Calculated properties

SrPbV<sub>2</sub>O<sub>6</sub> [Amm2, #38] | PBE+U | volume: 14.0 Å³ per atom
ordered In<sub>0.5</sub>Ga<sub>0.5</sub>N [I-42d, #122] | GFN1-xTB (tight binding) | volume: 14.8 Å³ per atom
W<sub>2</sub>CoAl<sub>5</sub> [P4/mmm, #123], +1% uniaxial strain along [100] | DFT-PBEsol | volume: 14.3 Å³ per atom
Mn<sub>3</sub>SnC [Pm-3m, #221] | DFT-r2SCAN (remark: doubtful) | volume: 14.2 Å³ per atom
monoclinic InSe [C2/m] | r2SCAN+D3(BJ) | volume: 26.9 Å³ per atom
InBi [Fm-3m] | PW91 | volume: 31.7 Å³ per atom [measured: InBi (P4/nmm): volume = 29.88 Å³/atom (diffraction)]
hexagonal lanthana, +0.8% biaxial strain in the (0001) plane | PET-OMAD-S (machine-learned potential) (remark: doubtful: it relaxed to a cell whose proportions differ from the given one's by over 8%) | volume: 16.0 Å³ per atom [measured: unstrained La2O3 (Ia-3): volume = 18.62 Å³/atom (diffraction)]
Al<sub>3</sub>B<sub>5</sub>C [Amm2, #38], -3% biaxial strain in the (001) plane | DFT-PBE | volume: 8.3 Å³ per atom
Y<sub>2</sub>InN<sub>3</sub> [P-3m1, #164], -2% uniaxial strain along [0001] | DFT (LDA) | volume: 13.3 Å³ per atom
SiGe7 [Pmm2] | DFT-PBE | volume: 23.5 Å³ per atom
A15 V3Si [Pm-3n], -3% biaxial strain in the (111) plane | DFT-PBE | volume: 12.7 Å³ per atom [measured: unstrained V3Si (Pm-3n): volume = 13.30 Å³/atom (diffraction)]
Fe<sub>5</sub>Co<sub>4</sub>Ni [R-3m, #166], +1.5% biaxial strain in the (0001) plane | MACE-MPA-0 (machine-learned potential) | volume: 11.9 Å³ per atom
Sn7Ge [P-43m], -0.75% biaxial strain in the (110) plane | DFT-PBE | volume: 34.8 Å³ per atom
SiSn [Pm-3m] | GFN1-xTB (tight binding) | volume: 17.2 Å³ per atom
tetragonal CeCu2SiGe [I4mm], ε_biax = -0.8% in the (100) plane | DFT-PBEsol | volume: 16.1 Å³ per atom
ZrTaCu<sub>2</sub> [P4mm, #99] | DFT-PBE | volume: 16.2 Å³ per atom
ordered PbHf<sub>0.5</sub>Zr<sub>0.5</sub>O<sub>3</sub> [Fm-3m, #225] | DFT-PBE | volume: 14.5 Å³ per atom
Sc<sub>4</sub>GaB<sub>2</sub>N<sub>7</sub> [Cm, #8] | DFT-PBE | volume: 11.7 Å³ per atom
Mg<sub>14</sub>SiSb [Amm2, #38] | DFT-PBE | volume: 22.3 Å³ per atom
PbSi<sub>3</sub>C<sub>2</sub>Ge<sub>2</sub> [P3m1, #156] | MACE-MPA-0 (machine-learned potential) | volume: 16.9 Å³ per atom
TaNb3P4 [Cc], Cc order with 38% unlike pairs | PET-OMat-S (machine-learned potential) | volume: 16.1 Å³ per atom
ordered Cd<sub>0.5</sub>Zn<sub>0.5</sub>S [P-4m2, #115], +0.75% biaxial strain in the (001) plane | DFT-PBEsol | volume: 22.0 Å³ per atom
zinc sulphate (ZnSO<sub>4</sub>) [F-43m, #216], at 1.5 GPa | SevenNet-l3i5 (machine-learned potential) | volume: 19.8 Å³ per atom [measured: ZnSO4 (Pnma) at ambient pressure: volume = 11.48 Å³/atom (diffraction)]
V3B4 [Immm] | DFT-r2SCAN | volume: 8.5 Å³ per atom [measured: volume = 8.62 Å³/atom (295 K, diffraction)]
MoVS<sub>4</sub> [P-6m2, #187], at 0.5 GPa | vdW-DF-cx | volume: 17.0 Å³ per atom
hexagonal cadmium telluride, -1% uniaxial strain along [0001] | PBE+D3(BJ) | volume: 34.8 Å³ per atom [measured: unstrained CdTe (F-43m): volume = 34.01 Å³/atom (diffraction)]
δ-niobium mononitride | DFT-PBE | volume: 10.8 Å³ per atom [measured: volume = 10.57 Å³/atom (diffraction)]
Ni<sub>2</sub>ZnGe [Fm-3m, #225], at 3 GPa | PET-OMat-S (machine-learned potential) | volume: 12.0 Å³ per atom
InB<sub>4</sub>N<sub>3</sub>As<sub>2</sub> [Cm, #8] | PET-OMAD-S+D3(BJ) (machine-learned potential) | volume: 13.2 Å³ per atom
ordered Cd<sub>0.8</sub>Hg<sub>0.2</sub>Se [P3m1, #156], P3m1 order with 10% unlike pairs | DFT-PBEsol | volume: 28.4 Å³ per atom
PtCo<sub>3</sub>GeSi<sub>3</sub> [R3, #146] | PET-OMat-S (machine-learned potential) | volume: 12.2 Å³ per atom
ordered Ge<sub>0.5</sub>Si<sub>0.5</sub>O<sub>2</sub> [C2, #5], -0.8% biaxial strain in the (001) plane | rigid-ion Morse (force field) | volume: 17.2 Å³ per atom